First-principles data

At the r²SCAN level, ZrTi2Al5 in I4/mmm, No. 139 shows a bulk elastic modulus of 115 GPa.
At the r²SCAN level, α-tantalum hemicarbide shows a bulk elastic modulus of 273 GPa.
In experiments on In2O3 (R-3c), the bulk modulus is 176 GPa (powder, room-temperature X-ray diffraction in a diamond anvil cell). At the r²SCAN level, corundum-type In2O3 in R-3c shows a bulk elastic modulus of 176 GPa.
At the HSE06 level, KBa2Ga2F11 in I4/mmm shows a calculated minimum vertical gap between the valence and conduction bands of 8.67 eV and a calculated SOC-corrected band gap of 8.66 eV.
According to HSE06 with spin-orbit coupling, ordered Mg0.25Hg0.25Zn0.5Te in I-42m, No. 121 has a calculated band gap of 1.58 eV.
According to r²SCAN, Ti5NbC3 in C2/m, No. 12 has a rigidity modulus of 119 GPa and a Young's modulus of 299 GPa.
Experimentally, Fe0.4Ni0.6 (alloy, Fm-3m) has a saturation moment per atom of 1.45 μB. According to r²SCAN, Fe2Ni3 in I4/mmm has a maximum local magnetic moment of 2.96 Bohr magnetons, a magnetisation μ0M of 1.64 T, a magnitude of the spin polarization at the Fermi level of 55 % and an energy of the lowest non-ferromagnetic order relative to the ferromagnetic state of 31 meV per magnetic atom.
At the r²SCAN level, Ba2SeO5 in Fmm2 shows a rigidity modulus of 19 GPa and a Young's modulus of 49 GPa.
According to r²SCAN, Na2ZrGe2O7 in P-1 has an atomic volume of 13.4 Å3/atom.
At the derived from DFT (r²SCAN) level, tetragonal Ru2Si3 in P-4c2 shows an energy gap Eg of the r²SCAN calculation used as input to G₀W₀ of 0.47 eV.
According to r²SCAN, LiSiBO4 in I-4 has a calculated band gap of 7.42 eV.
According to r²SCAN+U+rVV10, GdCuO2 in R-3m, No. 166 has a bulk elastic modulus of 124 GPa.
In experiments on ThSi2 (P6/mmm), the volume is 19.35 Å³/atom (diffraction). According to r²SCAN, thorium disilicide in P6/mmm, No. 191 has an atomic volume of 20.4 Å3/atom.
At the r²SCAN level, BaRh2Ge2 in I4/mmm, No. 139 shows a net magnetization of 0.00 Bohr magnetons per atom.
According to r²SCAN, Rh4SiAs3 in Pm, No. 6 has a D_calc of 9.11 g/cm³, a formation energy with respect to competing phases of 30 meV per atom, a cohesive energy Ec of 5.00 eV per atom and a DOS at EF of 0.36 per eV per atom.
According to r²SCAN+U, Mn3Nb6O11 in P-3m1, No. 164 has an E_f of -2.46 eV per atom.
According to r²SCAN, TiPtSi in Pnma, No. 62 has an E_f of -1.07 eV per atom.
According to r²SCAN+U+rVV10, VTcOF5·4H2O in P21 has a bulk elastic modulus of 40 GPa.
Measurements on MnAl3 (phase not stated) find a band gap of 0 eV (metallic, no gap). At the r²SCAN+DMFT at 600 K with a fixed double counting, paramagnetic level, MnAl3 in I4/mmm, No. 139 (double counting: fixed, kelvin: 600) shows a DMFT gap in the paramagnetic phase of 0.0 eV and a largest equal-time local moment ⟨m_z²⟩^(1/2) from dynamical mean-field theory (DMFT) of 2.32 Bohr magnetons.
According to r²SCAN+rVV10, Ge3As2P in C2/m, No. 12 has a bulk elastic modulus of 35 GPa.
At the r²SCAN+rVV10 level, the (110) surface plane of Ag2HgSiTeS3 in Cm, No. 8 shows a γ_surf of 0.43 J/m^2.
According to r²SCAN, Cs3OBr in P63/mmc, No. 194 has an atomic volume of 37.9 Å3/atom.
As measured, LaFeO3 (Pnma) has a Young's modulus of 213 GPa (ceramic). At the r²SCAN+U+rVV10 level, lanthanum orthoferrite perovskite in Pnma, No. 62 shows a rigidity modulus of 86 GPa and a Young's modulus of 223 GPa.
At the r²SCAN+DMFT at 600 K with a fixed double counting, paramagnetic level, ZrTiSi2 in Pmn21, No. 31 shows a DMFT gap in the paramagnetic phase of 0.0 eV, a DMFT mass renormalization of 1.08, a DMFT Sommerfeld coefficient Cel/T per formula unit of 2.5 mJ/(mol K²), a largest equal-time local moment ⟨m_z²⟩^(1/2) from dynamical mean-field theory (DMFT) of 1.61 Bohr magnetons and a DMFT long-time local moment along one axis in the paramagnetic state, maximum over sites of 0.03 Bohr magnetons.